DFT results

Task: estimate the PET-OMAD-S (machine-learned potential) result for cubic Ca2HN in Fd-3m, cubic.
Answer: volume 16 Å³ per atom
When Ca2HN (Fd-3m) is measured, the volume is 16.28 Å³/atom (293 K, diffraction).